First-principles data

[r2SCAN] Li₁₀MgCd₂H₁₆ [R3̄m]: binding energy of a hydrogen-like donor = 88.08 meV, orbital radius of a hydrogen-like donor = 7.1 Å, static permittivity that screens a point charge = 11.2
[PBE] SrAgSn [Pnma], (010) surface: work function = 3.4 eV
[r2SCAN] LaTiRh [P4/nmm]: formation energy = -0.6 eV per atom
[r2SCAN] Ca₄CdO₅ [C2/m]: volume = 14 Å³ per atom
[r2SCAN+rVV10] LaTeCl [Pnma]: volume = 28 Å³ per atom
[r2SCAN+rVV10] YCoSi [Pnma]: formation energy = -0.7 eV per atom
[r2SCAN+rVV10] 211 MAX phase V₂AlC, (101̄0) face: surface energy = 2.6 J/m²
[band alignment in G0W0 (on r2SCAN's bands)] TlBi(AsO₄)₂ [I4̄], (001) face: ionisation energy by G0W0 at the most stable face = 8.62 eV, electron affinity by G0W0 = 5.64 eV
[r2SCAN] PON [I212121]: formation energy = -1.3 eV per atom [measured: PON (alloy, I-42d): formation enthalpy = -371.7 kJ/mol (298 K, high-temperature solution calorimetry in sodium molybdate melt)]
[PBEsol] Hf₄Zn₂C₃ [R3̄m]: net magnetic moment = 0.0 μB per atom
[r2SCAN+rVV10] AcSBr [R3̄m], ISPIN = 1: density = 5.56 g/cm³, cohesive energy = 5.24 eV/atom
[r2SCAN+rVV10] CaI₂ [P3̄m1]: volume = 40 Å³ per atom
[r2SCAN+rVV10] InSnF3 [P-1], (010) surface, against: Si: semilocal ionisation energy = 5.50 eV, semilocal electron affinity = 3.38 eV
[r2SCAN] SrCaZnF6 [Cmcm]: formation energy = -3.6 eV per atom
[r2SCAN+rVV10] HfSiS₄ [C2/m]: net magnetic moment = 0.0 μB per atom
[r2SCAN] Lu₂O₂Te [P3̄m1]: volume = 18 Å³ per atom